At the EAM (force field) level, the NiCu2 (010) surface (Immm) (7.0-Å-thick slab) shows a specific surface energy of 2.46 J/m2.

According to DFT-PBE, neutral antisite Al on the Mg sublattice (6-fold site) in Mg3Al2N4 (C2/c) (pure-element reservoirs, 36-atom supercell) has an E_form of 2.06 eV.

At the DFT-PBE level, a (001) film of GeO2 (approx. thickness 11 Å, S instead of the outermost O) shows an average nearest-neighbor distance of 1.797 Å, a vertical distance between the top and bottom atoms of 11.87 Å and a distance from a substituted site to the nearest host atom in the film of 2.024 Å.

At the SevenNet-l3i5 (machine-learned potential) level, Sn2Ge7Si3 (P3m1) shows a ΔEf of 0.06 eV atom⁻¹.

At the PBE+D3(BJ) level, SnMoS4 (Cm) shows a density of electronic states g(E) within roughly 0.2 eV on either side of the Fermi level of 0.335 states/eV per atom.

At the DFT (LDA) level, a sheet of orthorhombic PbO (2-layer stack) shows a cleavage energy of 0.27 J/m2.

According to MACE-MPA-0+D3(BJ) (machine-learned potential), YGaO3 (R32) has a ΔEf of -2.80 eV atom⁻¹.

At the HSE06@PBE level, the Li2PdO2 (010) surface (Immm) (5.7-Å-thick slab) shows an ionization potential of 5.56 eV.

At the DFT-PBEsol level, an Ag atom occupying a Mg lattice site in NiAs-type MgS (P6_3/mmc) (1-in-18 replacement) shows a substitutional energy of 3.56 eV.

At the r²SCAN+D3(BJ) level, the Al4P2AsSb (11-20) surface (R3m) (10.1-Å-thick slab) (remark: doubtful: it includes the strain energy of another functional's geometry) shows a specific surface energy of 0.88 J/m2.

At the DFT-PBEsol level, MgZn2O3 (Cm) shows a calculated max. energy gap near EF of 1.494 eV and a calculated HOMO-LUMO gap of 1.494 eV. Experiment gives MgZn2O3 (alloy, P63mc) a band gap of 3.99 eV (film, optical transmission).

At the PBEsol+D3 level, the fluorite-type AuGa2 (111) surface (14.1-Å-thick slab) (remark: doubtful: it includes the strain energy of another functional's geometry) shows a specific surface energy of 1.11 J/m2.

According to PET-OMAD-S (machine-learned potential), an In atom occupying a Mg lattice site (12-fold site) in Mg17La2 (P6_3/mmc) (1-in-34 replacement) has a substitutional energy of -0.66 eV.

At the DFT-PBEsol level, the NbW2CN2 (100) surface (C2) (9.1-Å-thick slab) shows a workfunction of 3.68 eV.

According to HSE06@PBE, the ordered In0.2Ga0.8P (100) surface (Imm2) (5.9-Å-thick slab) has an ionization potential of 5.81 eV.

According to DFT-r2SCAN, TiTaGe2Si2 (C2) has a density of electronic states g(E) within roughly 0.2 eV on either side of the Fermi level of 0.280 states/eV per atom.